First-principles data

- β-Sn (I41/amd): GGA-PBEsol volume 26.7 Å³ per atom; vs lab value: volume = 27.06 Å³/atom (298 K, diffraction)
- SiSn(001) slab (Pmma), 18.3 Å film, hydrogen-capped: HSE06 hybrid DFT electron affinity 3.82 eV
- Na$_{3}$LiS$_{4}$ (P3m1), nitrogen-on-sulfur substitution (site 4 of 8), 12.5% N: GGA-PBEsol net spin moment of the cell 1 μB, largest spin moment on one atom 0.446 μB
- TaMoN$_{2}$ (P3m1): r2SCAN meta-GGA density of states within about 0.4 eV of the Fermi level 0.310 states/eV per atom
- ScInAl$_{2}$N$_{4}$(110) slab (Imma), 6.5 Å film: GGA-PBEsol ionization energy 4.34 eV
- Al$_{2}$GaP$_{2}$As(11-20) slab (P3m1), 5.9 Å film: PBE+D3(BJ) computed smallest direct gap 0.479 eV
- Mg$_{3}$Au(0001) slab (P6$_{3}$/mmc), 12.8 Å film: GGA-PBEsol density of states within about 0.2 eV of the Fermi level 0.343 states/eV per atom
- Sn3S4Se2, P substituting for S (site 2 of 4) in a sheet, 1 in 12: HSE06 hybrid DFT (remark: doubtful) ionization energy 6.42 eV